Simulation summary

lanthanum yttrium lutetium oxide (La₃YLu₂O₉) in P3m1, -3% biaxial strain in the (10-10) plane
functional: r2SCAN
unit-cell parameter c: 17.29 angstrom
density: 7.656 g cm⁻³
mean NN distance: 2.291 angstrom
minimum first-shell distance around Lu: 2.147 angstrom
maximum first-shell Lu–neighbour separation r_max: 2.260 angstrom
out-of-plane strain ε⊥ for the (101̄0) orientation: 4.606 %

intermetallic InNi₄Ga₃ in R3̄m, +1.5% uniaxial strain along [11-20]
functional: r2SCAN
unit-cell parameter c: 20.94 angstrom
density: 8.999 g cm⁻³
mean NN distance: 2.462 angstrom
minimum first-shell distance around Ga: 2.379 angstrom
maximum first-shell Ga–neighbour separation r_max: 2.556 angstrom
strain averaged over the two transverse directions: -0.601 %

double perovskite strontium copper tungstate, +0.75% biaxial strain in the (100) plane
functional: r2SCAN
unit-cell parameter c: 8.669 angstrom
density: 6.829 g cm⁻³
mean NN distance: 2.074 angstrom
minimum first-shell distance around Sr: 2.648 angstrom
maximum first-shell Sr–neighbour separation r_max: 2.724 angstrom
out-of-plane strain ε⊥ for the (100) orientation: -0.538 %
experimental value: unstrained Sr2CuWO6 (I4/m): a = 5.417, c = 8.398 Å (diffraction)

SrAg₂SeTe in P3m1, +3% biaxial strain in the (10-10) plane
functional: HSE06
unit-cell parameter c: 7.712 angstrom
density: 5.998 g cm⁻³
mean NN distance: 2.885 angstrom
minimum first-shell distance around Te: 2.873 angstrom
maximum first-shell Te–neighbour separation r_max: 2.886 angstrom
out-of-plane strain ε⊥ for the (101̄0) orientation: -2.496 %

Ag₂CdGeTe₄ in I4̄2m, -4.5% uniaxial strain along [100]
functional: r2SCAN
unit-cell parameter c: 12.98 angstrom
density: 5.918 g cm⁻³
mean NN distance: 2.688 angstrom
minimum first-shell distance around Te: 2.624 angstrom
maximum first-shell Te–neighbour separation r_max: 2.863 angstrom
strain averaged over the two transverse directions: 1.909 %

C₁₈H₁₀Cl₂N₂O₄ in P2₁/c, at 2 GPa
functional: r2SCAN+D3(BJ)
remark: doubtful: two programs disagree under rVV10
unit-cell parameter c: 17.32 angstrom

intermetallic Ir₂AgZn₅ in I4/mmm, +1% uniaxial strain along [100]
functional: r2SCAN
unit-cell parameter c: 7.349 angstrom
density: 12.06 g cm⁻³
mean NN distance: 2.686 angstrom
minimum first-shell distance around Ir: 2.686 angstrom
maximum first-shell Ir–neighbour separation r_max: 2.783 angstrom
strain averaged over the two transverse directions: -0.348 %

Nb2VN3 in R32, +0.8% uniaxial strain along [1-100]
functional: r2SCAN
unit-cell parameter c: 8.401 angstrom
density: 7.569 g cm⁻³
mean NN distance: 2.166 angstrom
minimum first-shell distance around V: 2.172 angstrom
maximum first-shell V–neighbour separation r_max: 2.184 angstrom
strain averaged over the two transverse directions: -0.178 %

Nb₉AsO₂₅ in P4/n, -3% uniaxial strain along [110]
functional: HSE06
unit-cell parameter c: 3.848 angstrom
density: 4.708 g cm⁻³
mean NN distance: 1.817 angstrom
minimum first-shell distance around Nb: 1.766 angstrom
maximum first-shell Nb–neighbour separation r_max: 2.300 angstrom
strain averaged over the two transverse directions: 0.764 %

alpha-Sr2VO4 in I4/mmm, -1.5% biaxial strain in the (100) plane
functional: r2SCAN
unit-cell parameter c: 12.55 angstrom
density: 5.342 g cm⁻³
mean NN distance: 2.076 angstrom
minimum first-shell distance around Sr: 2.450 angstrom
maximum first-shell Sr–neighbour separation r_max: 2.686 angstrom
out-of-plane strain ε⊥ for the (100) orientation: 1.157 %
experimental value: unstrained Sr2VO4 (I4/mmm): a = 3.827, c = 12.548 Å (powder, 20 K, high-resolution synchrotron XRD)

intermetallic Hf₆CrSn₂ in P6̄2m, +3.6% biaxial strain in the (10-10) plane
functional: r2SCAN
unit-cell parameter c: 3.613 angstrom
density: 11.65 g cm⁻³
mean NN distance: 2.797 angstrom
minimum first-shell distance around Cr: 2.575 angstrom
maximum first-shell Cr–neighbour separation r_max: 2.652 angstrom
out-of-plane strain ε⊥ for the (101̄0) orientation: -3.732 %

ZrVCu2Ga4 in P4mm, -1.5% uniaxial strain along [100]
functional: r2SCAN
unit-cell parameter c: 8.452 angstrom
density: 7.543 g cm⁻³
mean NN distance: 2.586 angstrom
minimum first-shell distance around V: 2.629 angstrom
maximum first-shell V–neighbour separation r_max: 2.805 angstrom
strain averaged over the two transverse directions: 0.494 %

molybdenum chromium silicide (Mo₄CrSi₃) in I4/mcm, -1% biaxial strain in the (100) plane
functional: r2SCAN
unit-cell parameter c: 4.725 angstrom
density: 7.986 g cm⁻³
mean NN distance: 2.476 angstrom
minimum first-shell distance around Cr: 2.362 angstrom
maximum first-shell Cr–neighbour separation r_max: 2.458 angstrom
out-of-plane strain ε⊥ for the (100) orientation: 0.804 %

BaMgAsF in P4/nmm
functional: r2SCAN
remark: doubtful
unit-cell parameter c: 9.596 angstrom
experimental value: a = 4.386, c = 9.592 Å (LaOAgS-type (1111) tetragonal, 293 K, powder XRD)

Al2Ga2SSe5 in P-3m1
functional: r2SCAN+D3(BJ)
remark: doubtful
unit-cell parameter c: 18.54 angstrom

intermetallic UIrGa₅ in P4/mmm, +1% uniaxial strain along [100]
functional: r2SCAN
unit-cell parameter c: 6.652 angstrom
density: 10.36 g cm⁻³
mean NN distance: 2.656 angstrom
minimum first-shell distance around U: 2.927 angstrom
maximum first-shell U–neighbour separation r_max: 3.326 angstrom
strain averaged over the two transverse directions: -0.189 %
experimental value: unstrained UIrGa5 (P4/mmm): a = 4.317, c = 6.745 Å